Simulation summary

When copper-site iron in wurtzite-stannite copper zinc germanium sulfide in Pmn2₁, orthorhombic (site fraction 1/8) is calculated with DFT (r2SCAN), the lattice parameter a is 7.422 angstrom, the b is 6.502 angstrom, the c lattice constant is 6.176 angstrom, the average nearest-neighbor distance at the 4-coordinate dopant site is 2.295 angstrom and the atomic volume change ΔΩ/Ω0 is 0.530 %.

We ran DFT (r2SCAN) on Cl substituting for As in zinc-blende InAs in F-43m (1 in 16) and found that its lattice parameter a is 6.161 angstrom, its average nearest-neighbor distance at the 4-coordinate dopant site is 2.865 angstrom and its atomic volume change ΔΩ/Ω0 is 2.620 %.

When Ag substituting for Pd (12-fold site) in La3Pd5Si in C2/m (1 in 20) is calculated with DFT (r2SCAN), the lattice parameter a is 10.78 angstrom, the b is 13.20 angstrom, the c lattice constant is 7.517 angstrom, the average nearest-neighbor distance at the 2-coordinate dopant site is 2.609 angstrom and the atomic volume change ΔΩ/Ω0 is 0.671 %.

We ran DFT-PBEsol on sodium-site magnesium in Na₂UO₄ (sodium monouranate) in Pbam, orthorhombic (site fraction 1/8) and found that its lattice parameter a is 5.572 angstrom, its b is 9.843 angstrom, its c lattice constant is 3.477 angstrom, its average nearest-neighbor distance at the 7-coordinate dopant site is 2.318 angstrom and its atomic volume change ΔΩ/Ω0 is -1.612 %.

When Hf₃ZrSe₄Te₄ in P3m1, trigonal is calculated with r2SCAN+D3(BJ), the lattice parameter a is 3.853 angstrom and the c lattice constant is 26.03 angstrom.

When InSbS in C2/m, monoclinic is calculated with r2SCAN+D3(BJ), the lattice parameter a is 12.28 angstrom, the b is 3.985 angstrom and the c lattice constant is 7.867 angstrom.

We ran DFT-PBEsol on indium-site mercury (site 2 of 3) in Y₂FeIn₈ in Cmmm, orthorhombic (site fraction 1/24) (remark: doubtful) and found that its lattice parameter a is 6.395 angstrom, its b is 6.406 angstrom, its c lattice constant is 12.03 angstrom, its average nearest-neighbor distance at the 12-coordinate dopant site is 3.200 angstrom and its atomic volume change ΔΩ/Ω0 is 0.373 %.

We ran DFT (r2SCAN) on CoRh15Al16 in Fm-3m and found that its lattice parameter a is 11.88 angstrom.

When As substituting for S in NaScS2 in R-3m (1 in 14) is calculated with DFT (r2SCAN), the lattice parameter a is 3.762 angstrom, the c lattice constant is 19.92 angstrom, the average nearest-neighbor distance at the 6-coordinate dopant site is 2.797 angstrom and the atomic volume change ΔΩ/Ω0 is 1.301 %.

When Fe₁₆CoPt₁₁Ni₄ in Cm, monoclinic is calculated with DFT (r2SCAN), the lattice parameter a is 15.08 angstrom, the b is 7.602 angstrom and the c lattice constant is 8.243 angstrom.

We ran DFT (r2SCAN) on palladium-site iron (site 2 of 2) in Pd₂Al in Pnma, orthorhombic (site fraction 1/16) and found that its lattice parameter a is 5.431 angstrom, its b is 4.047 angstrom, its c lattice constant is 7.819 angstrom, its average nearest-neighbor distance at the 13-coordinate dopant site is 2.773 angstrom and its atomic volume change ΔΩ/Ω0 is -0.113 %.

We ran DFT (r2SCAN) on Ta₃TiC₄ in I4/mmm, tetragonal and found that its lattice parameter a is 4.441 angstrom, its c lattice constant is 8.863 angstrom, its volumetric mass density is 12.14 g/cm3, its mean nearest-neighbor separation is 2.207 angstrom and its separation of the closest pair of atoms is 2.192 angstrom.

We ran DFT-PBEsol on Rb₂PtC₄N₄ in Imma, orthorhombic and found that its lattice parameter a is 7.398 angstrom, its b is 11.09 angstrom and its c lattice constant is 11.14 angstrom. In the lab, it shows a = 7.438, b = 11.143, c = 11.19 Å (diffraction, on the paper's own axes).

We ran DFT (r2SCAN) on Y substituting for Ti in Ti3Se4 in P63/m (1 in 12) and found that its lattice parameter a is 10.02 angstrom, its c lattice constant is 3.640 angstrom, its average nearest-neighbor distance at the 6-coordinate dopant site is 2.753 angstrom and its atomic volume change ΔΩ/Ω0 is 3.926 %.

We ran DFT (r2SCAN) on Nb substituting for Al (6-fold site) in Pt2Al3 in P-3m1 (1 in 18) and found that its lattice parameter a is 4.251 angstrom, its c lattice constant is 5.175 angstrom, its average nearest-neighbor distance at the 6-coordinate dopant site is 2.633 angstrom and its atomic volume change ΔΩ/Ω0 is 1.654 %.

We ran DFT (r2SCAN) on Y₃Co₂Sn₃ in C2/m, monoclinic and found that its lattice parameter a is 16.47 angstrom, its b is 4.354 angstrom, its c lattice constant is 5.040 angstrom, its volumetric mass density is 6.911 g/cm3, its mean nearest-neighbor separation is 2.724 angstrom and its cell angle beta (conventional cell) is 100.0 °.